DFT results

Crystal, Space group, System, observed, Theory, Remark, Result
tetragonal TlS, I4/mcm, -, "hole mass 0.11 m_e (tetragonal, density-of-states)", DFT (PBEsol), doubtful: the gap is so narrow that the bands may be inverted, hole conductivity effective mass (directional harmonic mean) 0.468 m_e
Co₃Ir, C2/m, -, -, r2SCAN meta-GGA, -, mean distance between the cobalt site and the 12 closest atoms 2.570 Å
Sr₃Sb₂O₈, R3̄m, -2% biaxial strain in the (0001) plane, -, evGW@r2SCAN, -, theoretical E_gap 5.70 eV
LaYAl2O6, P4/mmm, -, -, MACE-MPA-0 (machine-learned potential), -, heat of formation -3.40 eV atom⁻¹
NiCoRu₅, R3m, -, -, PET-OMat-S (machine-learned potential), -, V/N 13.1 Å^3/atom
rock-salt RbH, Fm-3m, -, "band gap 4.91 eV (powder, optical transmission)", PBEsol+D3(BJ), -, theoretical smallest direct gap 2.626 eV
scheelite-type barium tungsten oxide, I4₁/a, started as C2/c, -, r2SCAN meta-GGA, doubtful: a label or description may not fit the structure that was computed, VRH shear modulus G 26.13 GPa; polycrystalline Young's modulus (Hill) 68.94 GPa; elastic constant C11 99.30 GPa; elastic constant C12 58.32 GPa; elastic constant C13 44.27 GPa
BiLiRb₂F₆, Fm3̄m, -, -, HSE06 hybrid DFT, -, V/N 16.8 Å^3/atom
GaAl, R3̄m, -0.5% biaxial strain in the (0001) plane, -, r2SCAN meta-GGA, "doubtful: the k-mesh, or the interpolation on it, may be too coarse", lowest ω_opt(Γ) (< 0 if imaginary) 101.2 cm-1
Zn₂Cd₂Se₃Te, C2, -, -, PET-OMAD-S (machine-learned potential), -, heat of formation -0.55 eV atom⁻¹
Rh3Ni, R-3m, -, -, r2SCAN+SOC, -, DOS near EF (about ±0.2 eV) 1.289 states/eV per atom; maximum atom-resolved spin moment 0.788 μB; largest magnitude of the atomic orbital moment μL 0.067 μB
dibarium trisilicate, P2₁, +0.75% biaxial strain in the (001) plane, -, r2SCAN+D3(BJ)-ATM, -, lowest ω_opt(Γ) (< 0 if imaginary) 50.74 cm-1